First-principles data

We ran r2SCAN+rVV10 on a sheet of GaS (P63mc) (3 layers) and found that its valence band maximum below the vacuum level is 6.03 eV. As measured, GaS (P63/mmc) has an ionisation energy of 6.5 eV (ultraviolet photoemission in ultrahigh vacuum). We ran rSCAN on the (10-10) surface plane of yttrium fluoride (YF3) (P-3m1) (film thickness 17.0 Å) and found that its electron affinity (EA) is 1.53 eV. We ran GGA-PBE on a (100)-oriented Ni2InSb surface (Pmn21) (film thickness 7.7 Å) and found that its surface energy σ is 1.01 J/m^2. We ran GGA-PBEsol on a neutral vacant O site (Va(O)) in delafossite PdCoO2 (R-3m) (calculated in a cell of 28 atoms) and found that its near-Fermi-level density of states (DOS, window half-width ≈ 0.4 eV) is 0.419 states/eV per atom. We ran GGA-PBEsol on the (100) surface of NaFeAs (P4/nmm) (5.8 Å film) (remark: doubtful) and found that its nearest-neighbor distance averaged over all atoms is 2.496 angstrom, its slab thickness between the outermost nuclei is 4.813 angstrom and its closest atom–atom distance is 2.246 angstrom. We ran r2SCAN meta-GGA on a 2D slab of ordered ZrNCl0.75I0.125Br0.125 and found that its effective mass of electrons is 0.35 mₑ. When a (010)-oriented ordered Ba0.5Sr0.5FI surface (P21/m) (film thickness 4.6 Å) is calculated with SevenNet-0 (machine-learned potential), the surface energy σ is 0.22 J/m^2. When Sb substituting for Sn (next to 3 Ge and 1 Si) in Sn2SiGe3 (P3m1) (1 in 8) is calculated with WC, the near-Fermi-level density of states (DOS, window half-width ≈ 0.4 eV) is 0.197 states/eV per atom. We ran DFT-LDA on a (11-20)-oriented ZrVC2 surface (R-3m) (film thickness 4.7 Å) and found that its work function φ is 4.21 eV. We ran GGA-PBE on a (110)-oriented inverse Heusler Fe2NiSi surface (film thickness 3.9 Å) and found that its near-Fermi-level density of states (DOS, window half-width ≈ 0.2 eV) is 0.792 states/eV per atom, its spin polarization ratio near the Fermi energy is -29.46 % and its largest local magnetic moment (spin contribution) is 2.919 μ_B. When In replacing Si (In(Si)) in GeSi2N4 (I-42d) (25% In doping) is calculated with rSCAN, the net spin magnetisation per cell is 1 μ_B and the largest local magnetic moment (spin contribution) is 0.196 μ_B. When a (010)-oriented SnPbSi3CGe4 surface (Cm) (film thickness 3.9 Å) is calculated with PW91, the electron affinity (EA) is 4.23 eV. We ran PET-OMat-S (machine-learned potential) on Sb substituting for Mo in TiMoSeTe3 (P3m1) (1 in 4) (remark: doubtful: it includes the strain energy of another functional's geometry) and found that its energy of substitution is 2.72 eV. When neutral B on the Al site (B(Al)) in AlBN2 (R3m) (28 atoms per supercell, pure elements as reference) is calculated with PET-OMat-S (machine-learned potential), the formation energy is 0.09 eV. When NbMoN2 (P-6m2) is calculated with r2SCAN+SOC, the near-Fermi-level density of states (DOS, window half-width ≈ 0.4 eV) is 0.404 states/eV per atom. We ran GGA-PBE on the (001) surface of SrPtIn2 (Cmcm) (8.0 Å film) and found that its work function φ is 3.64 eV. We ran DFT-LDA on silver arsenate (Ag3AsO4) (P-43n) and found that its average volume per atom is 13.6 Å³ per atom. Measurements on it find a volume of 14.31 Å³/atom (diffraction). When a (11-20)-oriented CuPt-type In0.5Al0.5P surface (film thickness 6.1 Å) is calculated with GGA-PBE, the surface energy σ is 0.73 J/m^2. We ran GGA-PBEsol on N replacing Se (N(Se)) in wurtzite zinc selenide (P63mc) (1 out of 18) and found that its lattice parameter a is 3.925 angstrom, its c is 6.487 angstrom, its average bond length at the dopant site (4 nearest neighbors) is 1.954 angstrom and its relative change in volume per atom is -3.669 %. When the (110) surface of anatase-type ZrO2 (I41/amd) (7.1 Å film) is calculated with HSE06@PBE, the electron affinity (EA) is 1.90 eV. Experimentally, ZrO2 (phase not stated) has an electron affinity of 2.07 eV. We ran r2SCAN meta-GGA on a neutral O vacancy (site 2 of 6) in CaMn2Si4O12 (C2) (38-atom cell) and found that its near-Fermi-level density of states (DOS, window half-width ≈ 0.4 eV) is 0.016 states/eV per atom, its net spin magnetisation per cell is 16 μ_B and its largest local magnetic moment (spin contribution) is 3.274 μ_B. When neutral Se on the W site (Se(W)) in ordered W0.5Mo0.5SeS (P-6m2) (24 atoms per supercell, pure elements as reference) is calculated with GGA-PBE (remark: doubtful: it includes the strain energy of another functional's geometry), the formation energy is 6.05 eV. We ran PBE+D3(BJ) on Se8S (P1) and found that its harmonic mean of the directional hole effective masses is 0.259 mₑ. When the (11-20) surface of CaFCl (P63/mmc) (3.9 Å film) is calculated with PBE+D3(BJ), the valence band maximum below the vacuum level is 8.08 eV.